We ran optB86b-vdW on LiI (Fm-3m) (remark: without LO-TO splitting) and found that its highest Γ-point phonon frequency is 151 cm-1. Measurements on LiI (Fm-3m) find a highest zone-centre phonon of 144 cm⁻¹ (film, far-infrared transmission).